{"compound": "cobalt(II) titanate", "space_group": "#62", "method": "DFT (PBEsol)", "largest local magnetic moment (spin contribution) [μB]": 2.497, "experiment": "CoTiO3 (ilmenite, R-3): ordered moment = 3.08 μB (for Co, 1.5 K, neutron powder diffraction)"}
{"compound": "lanthanum vanadium oxide (LaV₂O₆)", "space_group": "#12", "system": "biaxially strained by -1.5% in the (010) plane", "method": "DFT (PBEsol)", "largest local magnetic moment (spin contribution) [μB]": 0.350, "E_strained − E_unstrained [meV per atom]": 1.715, "average in-plane normal stress (+ tensile, − compressive) [GPa]": -1.096}
{"compound": "iron lead tantalum oxide (FePb₂TaO₆)", "space_group": "#87", "method": "PBEsol+SOC", "remark": "not the ground state", "largest local magnetic moment (spin contribution) [μB]": 3.984, "maximum on-site orbital magnetic moment (absolute value) [μB]": 0.021, "experiment": "FePb2TaO6 (alloy, R3m): ordered moment = 3.08 μB (for Fe, 10 K, neutron powder diffraction)"}
{"compound": "strontium cobalt oxide (SrCo₃O₄)", "space_group": "#65", "method": "hybrid DFT (HSE06)", "largest local magnetic moment (spin contribution) [μB]": 2.639}
{"compound": "cesium nickel rhodium chloride (CsNiRhCl₆)", "space_group": "#162", "system": "+4.5% [112̄0]/[11̄00] shear strain", "method": "DFT-LDA", "largest local magnetic moment (spin contribution) [μB]": 1.170}
{"compound": "C₅CuN₆ORu", "space_group": "#107", "method": "DFT (PBEsol)", "largest local magnetic moment (spin contribution) [μB]": 0.629, "50th-percentile optical transition energy [eV]": 6.459, "hole effective mass m_h* harmonically averaged over directions [m0]": 1.901}
{"compound": "rubidium copper chromium chloride (Rb₂CuCrCl₆)", "space_group": "#164", "system": "spiral order, spins rotating in 120° steps", "method": "DFT (r2SCAN)", "largest local magnetic moment (spin contribution) [μB]": 2.731, "energy relative to the ferromagnetically initialized state [meV per Cr atom]": -0.003}
{"compound": "cobalt iridium silicide (CoIr₅Si₃)", "space_group": "#119", "method": "DFT-LDA", "remark": "doubtful", "largest local magnetic moment (spin contribution) [μB]": 0.001}
{"compound": "copper niobate", "space_group": "#136", "method": "TASK", "largest local magnetic moment (spin contribution) [μB]": 0.683}
{"compound": "manganese platinum nitride (Mn₃PtN)", "space_group": "#115", "method": "HSE12", "largest local magnetic moment (spin contribution) [μB]": 3.613}
{"compound": "calcium manganese fluoride (CaMnF₆)", "space_group": "#148", "method": "revPBE0", "remark": "doubtful: it relaxed to a cell whose proportions differ from the given one's by over 8%", "largest local magnetic moment (spin contribution) [μB]": 2.879}
{"compound": "La₂NiO₁₂Sr₂W₂", "space_group": "#166", "system": "under 10 GPa pressure", "method": "DFT (PBEsol)", "largest local magnetic moment (spin contribution) [μB]": 1.498, "experiment": "La2NiO12Sr2W2 (R-3) at ambient pressure: ordered moment = 1.84 μB (for Ni, 1.7 K, neutron powder diffraction)"}
{"compound": "rubidium rhodium oxide (RbRh₃O₆)", "space_group": "#12", "system": "in the unit cell of RbCo₃O₆", "method": "DFT (PBEsol)", "largest local magnetic moment (spin contribution) [μB]": 0.419}
{"compound": "barium iron platinum nitride (Ba₂FePtN)", "space_group": "#123", "system": "under 4 GPa pressure", "method": "optB88-vdW", "remark": "doubtful: differences from other cells or methods may come from unequal k-meshes, smearings or other settings", "largest local magnetic moment (spin contribution) [μB]": 2.267}
{"compound": "vanadium molybdenum fluoride (VMoF₆)", "space_group": "#148", "method": "DFT (r2SCAN)", "largest local magnetic moment (spin contribution) [μB]": 2.464}
{"compound": "barium tantalum cobalt oxide (BaTaCoO₆)", "space_group": "#149", "system": "up-up-down magnetic order", "method": "DFT (r2SCAN)", "largest local magnetic moment (spin contribution) [μB]": 1.456, "E − E(parallel-spin start) [meV per Co atom]": -1.721}
{"compound": "Na2ScCrO4", "space_group": "P2/m", "method": "SCAN+rVV10", "largest local magnetic moment (spin contribution) [μB]": 2.824}
{"compound": "C₁₀H₁₄FeN₄O₁₂", "space_group": "#2", "system": "under 4 GPa pressure", "method": "r2SCAN+rVV10", "largest local magnetic moment (spin contribution) [μB]": 3.631}
{"compound": "silver chromium thiophosphate", "space_group": "#13", "method": "DFT-LDA", "remark": "not the ground state", "largest local magnetic moment (spin contribution) [μB]": 2.971}
{"compound": "scandium vanadium oxide (Sc₂V₂O₇)", "space_group": "#12", "system": "magnetic moments reversed on every other (110) plane", "method": "DFT (r2SCAN)", "largest local magnetic moment (spin contribution) [μB]": 0.830, "relative energy vs. FM start [meV per V atom]": 224.7}
{"compound": "Sr3Fe2O4Br2", "space_group": "I4/mmm", "system": "on the lattice of Sr3Fe2O4Cl2", "method": "HSEsol", "largest local magnetic moment (spin contribution) [μB]": 3.673}
{"compound": "Na2HgMnCl6", "space_group": "R3", "system": "spins alternating (10-10) planes", "method": "DFT (r2SCAN)", "largest local magnetic moment (spin contribution) [μB]": 4.504, "ΔE vs. FM start [meV per Mn atom]": -9.05}
{"compound": "nickel tantalum fluoride (NiTaF₆)", "space_group": "#139", "method": "PBEsol+U", "largest local magnetic moment (spin contribution) [μB]": 0.950}
{"compound": "MnBr3", "space_group": "R-3", "system": "spins alternating (0001) planes", "method": "vdW-DF-cx", "largest local magnetic moment (spin contribution) [μB]": 3.856}